First-principles data

PrCrO4 [I41/amd]; r2SCAN+U (remark: has imaginary modes); largest imaginary phonon frequency: -93 cm-1; phonon cutoff frequency: 952 cm-1; highest longitudinal-optic mode frequency at the Brillouin zone centre: 942 cm-1
CaZnGe2O6 [C2/c, monoclinic]; DFT-r2SCAN; mean on-site interatomic force constant (IFC) for Ca: 153 N/m; mean on-site interatomic force constant (IFC) for Zn: 196 N/m; mean on-site interatomic force constant (IFC) for Ge: 577 N/m; mean on-site interatomic force constant (IFC) for O: 263 N/m
Li2CdSiS4 [Pmn2_1, orthorhombic], T/K = 300; DFT-r2SCAN; κph ∥ a: 6.1 W/m-K; b-axis lattice thermal conductivity: 3.8 W/m-K; phonon thermal conductivity parallel to c: 5.5 W/m-K
scrutinyite (lead dioxide); DFT-r2SCAN; root-mean-square displacement of Pb along one axis at 298 K: 0.071 Å; root-mean-square displacement of O along one axis at 298 K: 0.095 Å
Mg3HgS4 [Pmn2_1, orthorhombic], hole-type charge carriers; r2SCAN+SOC; Seebeck coefficient α for a doping density of 1e+18/cm³ at 900 K: 796 μV/K; Seebeck coefficient α for a doping density of 1e+19/cm³ at 900 K: 598 μV/K; Seebeck coefficient α for a doping density of 1e+20/cm³ at 900 K: 400 μV/K; Seebeck coefficient α for a doping density of 1e+21/cm³ at 900 K: 208 μV/K
SrAuSi3 [I4mm, tetragonal]; DFT-r2SCAN; mean on-site interatomic force constant (IFC) for Sr: 73 N/m; mean on-site interatomic force constant (IFC) for Au: 125 N/m; mean on-site interatomic force constant (IFC) for Si: 112 N/m
BiAsTeSe2 [R3m]; r2SCAN+rVV10; phonon cutoff frequency: 214 cm-1; highest longitudinal-optic mode frequency at the Brillouin zone centre: 212 cm-1; average phonon frequency: 106 cm-1; Debye characteristic temperature from the first moment of the phonon spectrum: 203 K; largest gap in the vibrational density of states (VDOS): 0 cm-1; zero-point vibrational energy: 19.7 meV atom⁻¹
ZnBeO2 [I-42d]; DFT-r2SCAN; low-frequency dielectric constant: 8.4
potassium tetraperoxoniobate (K3Nb(O2)4) [I-42m, tetragonal]; DFT-r2SCAN (remark: without LO-TO splitting); ω_max(Γ): 911 cm-1 [experimental value: highest zone-centre phonon 840 cm⁻¹ (powder, room-temperature Raman)]
MnHC2O3 [P2_1/c, monoclinic], T/K = 300; DFT-r2SCAN; phonon frequency below which 50% of the heat is carried: 53 cm-1; phonon frequency below which 90% of the heat is carried: 151 cm-1
CaCuSb [P6_3/mmc, hexagonal], electron transport; r2SCAN+SOC (remark: The undoped crystal's own electrons and holes change the coefficient by 10 μV/K or more up to 10²⁰ per cm³ at 300 K, up to 10²¹ at 600 K and up to 10²¹ at 900 K, and the second set's often at heavier doping and lower temperature too. Those values hang on the overlap, and on giving electrons and holes the same relaxation time. r2SCAN can close a real gap. HSE06 gives these bands a gap of 0.11 eV); maximum S²σ/τ at 300 K for abs(S) ≥ 100 μV/K: 35 ×10¹⁰ W/(m K² s)
Ag2ZnScF7 [Imm2, orthorhombic]; DFT-r2SCAN; wavenumber of the most intense Raman band: 78 cm-1; percent area of the most intense Raman band: 18; Raman efficiency (strongest line): 13 ×10⁻⁹ per cm per sr; total Raman scattering efficiency: 76 ×10⁻⁹ per cm per sr; mean ε∞: 2.60
CaVO3 [C2/c, monoclinic]; DFT-HSE06; ion-clamped dielectric constant: 5.86; optical index n: 2.42; optical anisotropy Δn: 0.154; reflectivity below the band gap: 0.173; electronic contribution to the polarizability: 7.95 Å³ per formula unit
BaLaMnNbO6 [P1, triclinic]; r2SCAN+U and HSE06; max. longitudinal piezo coefficient e: 1.58 C m⁻²; maximum d33 over all directions: 10.7 pC/N; maximum shear piezoelectric charge constant: 12.1 pC/N; magnitude of the piezoelectric charge constant under hydrostatic pressure: 6.4 pC/N; effective g33 along the optimum direction: 34.3 mV m/N; highest electromechanical coupling constant K² (thickness mode): 4.1 %
MnHfSb2O8 [Cmmm, orthorhombic]; DFT-HSE06; ion-clamped dielectric constant: 4.06; optical index n: 2.01; optical anisotropy Δn: 0.148; reflectivity below the band gap: 0.113; electronic contribution to the polarizability: 17.4 Å³ per formula unit
MnSn2Te4 [C2/m, monoclinic]; r2SCAN+rVV10; mean on-site interatomic force constant (IFC) for Mn: 67 N/m; mean on-site interatomic force constant (IFC) for Sn: 67 N/m; mean on-site interatomic force constant (IFC) for Te: 67 N/m